First-principles data

r2SCAN+rVV10 run on OsInOCl4 (C2/m) finished: density of states within about 0.2 eV of the Fermi level = 0.307 states/eV per atom
HSE06 run on Ta2Sn (P6_3/mmc), lattice parameters set to Ta2Al values finished: lowest optical phonon at the zone centre (negative if imaginary) = -85.05 cm⁻¹
HSE06 run on C40 chromium disilicide (P6_222), biaxial ε∥ = -3%, (0001) plane finished: calculated band gap = 1.5 eV; vs measured: unstrained CrSi2 (C40, P6222): band gap = 0.35 eV (single crystal)
PBEsol run on MgCd5Pt4Au2 (I4/mmm) finished: energy of formation = -0.4 eV/atom
PET-OMat-S (machine-learned potential) run on In2Ga2PAs3 (R3m) finished: energy of formation = -0.2 eV/atom
PBEsol run on BaNiO3 (P63mc), -1% biaxial strain in the (0001) plane finished: lattice constant a = 5.531 Å, lattice constant c = 4.804 Å, density = 6.367 g/cm³, mean distance to the nearest neighbour = 2.047 Å, shortest distance from O to its first shell of neighbours = 1.865 Å, longest distance from O to its first shell of neighbours = 1.868 Å; vs measured: unstrained BaNiO3 (P63mc): a = 5.631, c = 4.808 Å (diffraction)
LDA run on In4BiSb2Se (I-42m) finished: density of states within about 0.4 eV of the Fermi level = 0.290 states/eV per atom, highest zone-centre vibration of the computed cell = 173.9 cm⁻¹
PET-MAD-S 1.6 (machine-learned potential) run on TaSn (Cmmm) finished: highest zone-centre vibration of the computed cell = 214.8 cm⁻¹
PBEsol run on BaCaGe2O6 (Fm-3m) finished: lowest optical phonon at the zone centre (negative if imaginary) = -164.1 cm⁻¹
TM run on Y3NbRu4 (P4/mmm) finished: calculated band gap = 0.0 eV
OFR2 run on LiGaSSe (I2_12_12_1) finished: energy of formation = -1.0 eV/atom
PBEsol run on MgCdZnSeS2 (C2) finished: hole mass (harmonic mean over directions) = 0.412 m_e, shear modulus (Hill average) = 20.27 GPa, Young's modulus (Hill average) = 54.76 GPa, highest zone-centre vibration of the computed cell = 354.6 cm⁻¹, energy of mixing from MgCdZnS3 and MgCdZnSe3 in the Imm2 structure = 0.947 meV/atom, Poisson's ratio (Hill average) = 0.351
HISS run on AlGaSe3 (Cc) finished: longitudinal speed of sound in a polycrystal = 3.664 km/s, transverse speed of sound in a polycrystal = 2.146 km/s, elastic Debye temperature = 233.8 K
PBEsol run on Tl2PtIBr5 (I4mm) (remark: doubtful) finished: mean electron mass = 0.35 m_e
LDA run on HfIrGa (F-43m) (remark: without LO-TO splitting) finished: top optical phonon = 168 cm-1
PBEsol run on Co2FeGa (P4/mmm), lattice parameters set to Co2FeAl values (remark: without LO-TO splitting) finished: top optical phonon = 302 cm-1